| Formula | Symmetry | System | Theory | Remark | Result | lab value |
|---|---|---|---|---|---|---|
| Si2Ge3C | Imm2 | +0.5% biaxial strain in the (001) plane | MACE-MPA-0 (machine-learned potential) | - | V/N 17.8 A^3/atom | - |
| Zn3Ga2Se6 | R3 | [0001] axis strained uniaxially by -1% | DFT (r2SCAN) | - | minimum optical phonon frequency ω_min at the Γ point (imaginary modes negative) 54.99 1/cm; mean high-frequency relative permittivity 6.470; isotropically averaged refractive index n(λ → ∞) 2.544 | - |
| In4AlSb5 | R3m | - | PET-OMAD-S (machine-learned potential) | - | B_0 42 GPa | - |
| NiPt5Fe2 | I4/mmm | -2.4% (001) biaxial strain | r2SCAN+rVV10 | - | density of states N(E) averaged over approximately E_F ± 0.2 eV 0.665 states/eV per atom; degree of spin polarisation around E_F -39.68 %; largest local spin magnetic moment μ_spin 3.490 Bohr magnetons; total energy per atom referenced to zero strain 17.73 meV per atom; mean in-plane stress σ_∥ (positive = tensile) -8.846 GPa | - |
| ScNb2Ru3 | P4/mmm | - | PET-OMat-S (machine-learned potential) | - | enthalpy of formation -0.38 eV per atom | - |
| PbHfO3 (lead hafnium oxide) | P21/m | - | mBEEF | - | V/N 15.1 A^3/atom | PbHfO3 (Pbam): volume 14.12 Å³/atom (diffraction) |
| L12 Fe3Ge | - | [111] axis strained uniaxially by -2% | BEEF-vdW | - | magnetic moment per atom 1.63 Bohr magnetons per atom | unstrained Fe3Ge (cubic, Pm-3m): saturation moment per atom 1.65 μB |
| TiMnIrSn | F-43m | - | MACE-MPA-0 (machine-learned potential) | - | speed of sound (longitudinal, polycrystalline) 4.279 km s⁻¹; S-wave velocity of the polycrystalline material 2.019 km s⁻¹; Debye temperature from elastic wave velocities 270.6 K | - |
| Ga5P2As2Sb | I-4m2 | - | B3LYP | - | computed bandgap energy 1.52 eV | - |
| IrRhAl4 | C2/m | - | optB88-vdW | - | density of states N(E) averaged over approximately E_F ± 0.2 eV 0.226 states/eV per atom | - |
| LaPt3Cu2 | P6/mmm | - | MACE-MPA-0 (machine-learned potential) | - | minimum optical phonon frequency ω_min at the Γ point (imaginary modes negative) 32.28 1/cm | - |
| ZrSi2CGe2 | Imm2 | - | PET-MAD-S 1.6 (machine-learned potential) | - | B_0 96 GPa | - |
| CaAg2InS4 | I-42m | - | DFT (PBEsol) | - | V/N 21.3 A^3/atom | - |
| ilmenite-type magnesium metagermanate | - | - | DFT (PBEsol) | - | static relative permittivity 10.9 | MgGeO3 (Pbca): static permittivity 6.8 (polycrystal, microwave dielectric measurement) |
| Y6Cr2InN3 | C2/m | - | DFT (r2SCAN) | not the ground state | enthalpy of formation -0.86 eV per atom | - |
| TaSi2 | P4/nmm | on the lattice of TaGe2 | DFT (PBEsol) | - | density of states N(E) averaged over approximately E_F ± 0.2 eV 0.442 states/eV per atom; direction-averaged Drude plasma frequency 4.079 eV; free-carrier plasma energy in the ab plane 4.485 eV; unscreened plasma frequency along c 3.111 eV; mean ρ_0 × λ over crystal directions 14.78 10⁻¹⁶ Ω m²; resistivity–mean free path product in the basal plane 12.37 10⁻¹⁶ Ω m² | unstrained TaSi2 (P6222): plasma energy 2.6 eV (optical), plasma energy 2.7 eV (optical) |
| Ge2Si3 | R3m | - | DFT (LDA) | - | V/N 20.4 A^3/atom | - |
| InBN2 | P-4m2 | +0.75% (110) biaxial strain | TPSSh | - | computed bandgap energy 1.37 eV | - |
| KMg2GaO4 | I-42m | - | DFT (PBEsol) | - | elastic stiffness constant C33 75.31 GPa; elastic stiffness constant C44 50.26 GPa; Poisson's ratio ν_H in the Hill approximation 0.321; speed of sound (longitudinal, polycrystalline) 6.266 km s⁻¹; S-wave velocity of the polycrystalline material 3.218 km s⁻¹; Debye temperature from elastic wave velocities 455.8 K | - |
| NaCuS | P63/mmc | - | DFT (PBEsol) | - | hole effective mass (harmonic mean over directions) 0.174 m0; Voigt–Reuss–Hill shear modulus 28.00 GPa; polycrystalline Young's modulus (Hill) 71.31 GPa; elastic stiffness constant C11 150.6 GPa; elastic stiffness constant C12 69.75 GPa | - |
| CaAg3Ga | I4mm | on the lattice of BaAg3Ga | DFT (PBEsol) | - | average nearest-neighbor distance ⟨d_NN⟩ 2.754 Å; mean bond length between the Ca site and its 18 nearest neighbours 3.574 Å | - |
| Ni5Sn | Cmmm | - | PET-OMat-S (machine-learned potential) | without LO-TO splitting | highest optical phonon frequency at Γ 260 1/cm | - |
| Cd2ZnTe3 | P3m1 | +0.5% biaxial strain in the (0001) plane | SevenNet-0 (machine-learned potential) | - | total energy per atom referenced to zero strain 0.294 meV per atom; mean in-plane stress σ_∥ (positive = tensile) 0.280 GPa | - |
| Sr4MgAsP7 | Cm | - | DFT (r2SCAN) | - | density ρ 3.390 g/cm³; average nearest-neighbor distance ⟨d_NN⟩ 2.482 Å; a-axis lattice constant 7.245 Å; unit-cell parameter b 12.34 Å; unit-cell parameter c 7.847 Å; conventional unit cell angle β 111.4 deg | - |
| SrRhSn | P4/nmm | [110] axis strained uniaxially by +3% | MACE-MPA-0 (machine-learned potential) | - | total energy per atom referenced to zero strain 3.544 meV per atom; uniaxial stress (+ tensile, − compressive) 1.381 GPa | - |
| KBiHf2O6 | P4mm | - | DD-r2SCANH | - | computed lowest direct band-gap energy E_dir 5.350 eV | - |
| GdTaO4 | P2/c | - | hybrid DFT (HSE06) | - | enthalpy of formation -3.35 eV per atom | - |
| Au2Al2S3Se | C2 | using the Ag2Al2S3Se cell parameters | hybrid DFT (HSE06) | - | computed bandgap energy 2.71 eV | - |
| Ta3W5 | Cmmm | - | hybrid DFT (HSE06) | without LO-TO splitting | highest optical phonon frequency at Γ 212 1/cm | - |
| LaScNi2Sn2 | P-3m1 | - | DFT (r2SCAN) | - | minimum optical phonon frequency ω_min at the Γ point (imaginary modes negative) 90.10 1/cm | - |
| VWN | P31m | - | hybrid DFT (HSE06) | - | computed bandgap energy 0.00 eV | - |
| Ta10AgAu | C2/m | - | PET-OMat-S (machine-learned potential) | - | B_0 188 GPa | - |